First-principles data

Compound, Space group, Case, Functional, Remark, Result, lab value
4H-Ag, P63/mmc, -1% uniaxial strain along [11-20], r²SCAN, -, mean lateral strain ε_lat 0.387 %, -
Pt2Al, No. 62, -2.4% isotropic strain within the (010) plane, PET-MAD-S 1.6 (machine-learned potential), -, atomic volume 14.3 Å3/atom, -
perovskite rubidium calcium hydride, -, +1.6% isotropic strain within the (001) plane, HSE03, -, atomic volume 19.1 Å3/atom, unstrained RbCaH3 (Pm-3m): volume = 18.80 Å³/atom (diffraction)
Cd3PCl3, No. 6, -, PBEsol, doubtful, static dielectric constant 8.3, -